According to r2SCAN+rVV10, ScNiZn3Bi4 in P3 has a calculated band gap of 0.00 eV.
According to HSE06 hybrid DFT, NiAs-type aluminum phosphide has a calculated band gap of 0.00 eV. Experiment gives AlP (F-43m) a band gap of 2.45 eV (300 K, indirect absorption edge).
According to r2SCAN meta-GGA, cubic BaBiO₆SrTb in F4̄3m, No. 216 (remark: 4f levels left out) has a calculated band gap of 2.90 eV.
According to r2SCAN meta-GGA, hexagonal AsCa₂CuGeZn in P6̄m2, No. 187 has a calculated band gap of 0.00 eV.
At the r2SCAN+rVV10 level, Zn4PF5 in P2 shows a calculated band gap of 1.08 eV.
At the r2SCAN meta-GGA level, monoclinic B₁₀H₈Mg in C2/c, No. 15 shows a calculated band gap of 4.25 eV.
According to r2SCAN meta-GGA, rhombohedral O₆Rh₃Sc in R3, No. 146 has a calculated band gap of 1.09 eV.
According to G0W0 with spin-orbit coupling, tetragonal Ba₄Bi₃KO in I4/mcm, No. 140 has a calculated band gap of 1.44 eV.
At the r2SCAN+rVV10 level, monoclinic Ge₃In₂Sb₂ in Pc, No. 7 shows a calculated band gap of 0.26 eV.
At the HSE06 hybrid DFT level, KBa2Be2(BC4O12)(CO3)2 in C2 shows a calculated band gap of 7.07 eV.
According to r2SCAN meta-GGA, rhombohedral AgNbO₃ (silver niobate) in R3̄, No. 148 has a calculated band gap of 2.71 eV. In the lab, AgNbO3 (phase not stated) shows a band gap of 2.9 eV.
According to HSE06 hybrid DFT, rhombohedral Cs₂Na₂O₁₁P₂Tc₂ in R32, No. 155 has a calculated band gap of 2.99 eV.
According to HSE06 hybrid DFT, tetragonal Cd₈Li₃S₁₂V in P4̄, No. 81 has a calculated band gap of 1.39 eV.
At the HSE06+D3 level, monoclinic C₅H₅N₃S₃ in C2/c, No. 15 shows a calculated band gap of 3.14 eV.
At the r2SCAN meta-GGA level, YCu3Ge2 in P-3m1 shows a calculated band gap of 0.00 eV.
At the HSE06 hybrid DFT level, Cs3Tl2Pb4 in Immm shows a calculated band gap of 0.71 eV.